| Formula | Symmetry | Case | experiment | Method | Computed VBM–CBM gap [eV] |
|---|---|---|---|---|---|
| PbVO2(SeO3)F | Pbca | on the r2SCAN structure | PbVO2(SeO3)F (orthorhombic): band gap = 2.69 eV | G0W0@r²SCAN | 4.7 |
| ZnO | - | using the r²SCAN-relaxed structure | band gap = 3.44 eV (wurtzite, direct, low temperature) | evGW0 | 3.5 |
| CaYO2(O2) | Cm | - | - | GW (G0W0@r²SCAN) | 2.4 |
| C12H6KN4O2S | P21/m | - | - | HSE06 hybrid DFT | 1.1 |
| Ag2InGaSe4 | I-4 | - | AgGa0.5In0.5Se2 (alloy, I-42d): band gap = 1.4 eV (optical transmission edge) | GW (G0W0@r²SCAN) | 1.4 |
| monoclinic Cu2GeS3 | - | using the r²SCAN-relaxed structure | band gap = 1.65 eV (powder, 295 K, quantum-efficiency edge) | G0W0@r²SCAN | 1.0 |
| CoP2O7 | P-1 | - | - | HSE06 hybrid DFT | 2.5 |
| Cu2WO4 | P-1 | - | Cu2WO4 (P1): band gap = 1.97 eV (powder, diffuse reflectance) | GW (G0W0@r²SCAN) | 2.2 |
| CuCd2InS4 | I-42m | - | - | GW (G0W0@r²SCAN) | 1.4 |
| sulvanite Cu3VS4 | - | using the r²SCAN-relaxed structure | band gap = 1.3 eV (infrared absorption edge) | G0W0@r²SCAN, plus r²SCAN's shift by spin-orbit coupling | 1.9 |
| AgInS2 | R-3m | - | AgInS2 (chalcopyrite, I-42d): band gap = 1.9 eV | GW (G0W0@r²SCAN) | 0.9 |
| Ag2NiCoF7 | Imma | - | - | HSE06 hybrid DFT | 1.9 |